Calculated properties

B3LYP run on In3GaTe2Se2 (P3m1), +3% biaxial strain in the (0001) plane, other dimensions held (remark: doubtful: the step to a band edge, which was taken from another method's bands, may not hold here) finished: computed minimum direct band gap = 0.263 eV
DFT (PBE) run on Y3Ni6Si2 (Im-3m) finished: lattice constant a = 8.792 Å, volumetric mass density = 6.598 g cm⁻³, average nearest-neighbour interatomic distance = 2.524 Å, shortest bond length from Si to its first coordination sphere = 2.409 Å, longest Si bond length in the first coordination shell = 2.409 Å
MACE-MPA-0 (machine-learned potential) run on cobalt platinum boride (CoPtB) (Ima2) (remark: without LO-TO splitting) finished: top zone-centre optical mode = 451 cm⁻¹
PET-MAD-S 1.6 (machine-learned potential) run on ordered Sc₀.₅In₀.₅N (Pmmm) finished: average volume per atom = 11.9 A^3/atom
DFT (PBE) run on ordered Hf₀.₅Ti₀.₅Ge (Cmmm), uniaxially strained by -1.5% along [010] finished: mean density of states in a window of roughly ±0.2 eV centred on E_F = 0.506 states/eV per atom, energy relative to the unstrained structure = 1.330 meV per atom, stress along the uniaxial loading direction (positive for tension) = -1.512 GPa
DFT (PBE) run on ordered ZnS₀.₇₅Se₀.₂₅ (P3m1) finished: ΔH_f = -0.79 eV/atom
DFT (PBEsol) run on cubic Ag2O (Pn-3m) finished: c11 = 89.49 GPa, c12 = 87.20 GPa, c44 = -2.13 GPa
PBE+D3(BJ) run on ordered TaW₀.₅Mo₀.₅Se₄ (Pmm2), +1.2% isotropic strain within the (010) plane (remark: doubtful) finished: mean density of states in a window of roughly ±0.4 eV centred on E_F = 0.467 states/eV per atom
PET-OMAD-S (machine-learned potential) run on HfTiRuN3 (P3m1) (remark: without LO-TO splitting) finished: top zone-centre optical mode = 563 cm⁻¹
DFT (PBEsol) run on intermetallic Ti₂Ga (P6₃/mmc) finished: mean density of states in a window of roughly ±0.2 eV centred on E_F = 1.152 states/eV per atom
DFT (PBEsol) run on γ-AgI, starting from the I4̄m2 structure finished: average volume per atom = 33.5 A^3/atom [observed: volume = 34.31 Å³/atom (diffraction)]
MACE-MPA-0 (machine-learned potential) run on BCCo (P6̄m2) finished: average volume per atom = 7.4 A^3/atom
PET-OMAD-S+D3(BJ) (machine-learned potential) run on AsI3 (P-31m) finished: c44 = 5.73 GPa, Hill-averaged Poisson ratio = 0.259, v_L (polycrystal) = 2.325 km/s, S-wave velocity of the polycrystalline material = 1.326 km/s, θ_D from the mean sound velocity = 136.9 K
DFT-LDA run on orthorhombic GePt, +0.75% isotropic strain within the (001) plane finished: longest Pt bond length in the first coordination shell = 2.955 Å, out-of-plane strain ε_⊥ for the (001) orientation = -0.809 %
HSE06 hybrid DFT run on zirconium vanadium nitride (ZrVN₂) (P4/mmm) finished: computed bandgap energy = 0.00 eV
DFT (PBE) run on beta-NaS (P63/mmc) finished: electron effective mass m* = 0.50 mₑ
r2SCAN meta-GGA run on CrH₂InO₄ (Pm) finished: computed bandgap energy = 2.20 eV
DFT (PBEsol) run on zeta-Mn₂N, uniaxially strained by +1.2% along [001] finished: total magnetic moment per atom = 1.36 μ_B/atom
DFT (PBE) run on ordered In₀.₂₅Ga₀.₇₅P (Amm2) finished: volumetric mass density = 4.182 g cm⁻³, average nearest-neighbour interatomic distance = 2.407 Å, lattice constant a = 3.971 Å, b = 7.954 Å, cell length c = 11.26 Å, mean P-site bond distance (CN = 4) = 2.436 Å
HSE06@PBE run on TaNbO5 (Pmm2), -2% biaxial strain in the (100) plane finished: computed minimum direct band gap = 4.407 eV
AM05 run on Sr2NbZrO6 (P4/mmm), at 10 GPa finished: average volume per atom = 12.9 A^3/atom
DFT (PBE) run on ordered Ge₀.₁₈₇₅Si₀.₈₁₂₅ (Pm), -1.5% isotropic strain within the (001) plane (remark: doubtful: the k-points may have missed a band edge, or a crossing of bands) finished: electron effective mass m* = 0.39 mₑ
DFT (PBEsol) run on intermetallic PdCuSn₈ (C222) finished: ΔH_f = -0.12 eV/atom
SCAN run on CGeSn₂ (P3m1) finished: mean density of states in a window of roughly ±0.2 eV centred on E_F = 0.211 states/eV per atom
MACE-MPA-0 (machine-learned potential) run on zirconium tungsten carbide (ZrWC₂) (Pmm2), uniaxially strained by -1% along [001] finished: average volume per atom = 11.6 A^3/atom
PBE+D3(BJ) run on 1T-HfSe₂, uniaxially strained by +0.8% along [112̄0] finished: average volume per atom = 24.3 A^3/atom
rigid-ion Morse (force field) run on calcium zinc titanium oxide (CaZnTi₂O₆) (P4/mmm) finished: average volume per atom = 11.3 A^3/atom
r2SCAN meta-GGA run on CaF2-type Al₂Pt, (001) biaxial strain, ε_∥ = +2%, ε_⊥ = 0 finished: mean density of states in a window of roughly ±0.2 eV centred on E_F = 0.389 states/eV per atom, ⟨v_F⟩ = 10.21 10⁵ m/s
r2SCAN meta-GGA run on GeSi3 (P3m1), +1.5% biaxial strain in the (0001) plane finished: electron effective mass m* = 0.28 mₑ
DFT (PBE) run on ordered In₀.₅Ga₀.₅Sb (P3m1), P = 2 GPa finished: average volume per atom = 31.8 A^3/atom
PET-OMat-S (machine-learned potential) run on trigonal CTi₂ (R3̄m) finished: frequency of the lowest Γ-point optical mode (negative values denote imaginary frequencies) = 254.2 cm⁻¹
PBE+D3(BJ) run on 1T-HfS₂ (P3̄m1), +3% isotropic strain within the (0001) plane finished: frequency of the lowest Γ-point optical mode (negative values denote imaginary frequencies) = 148.2 cm⁻¹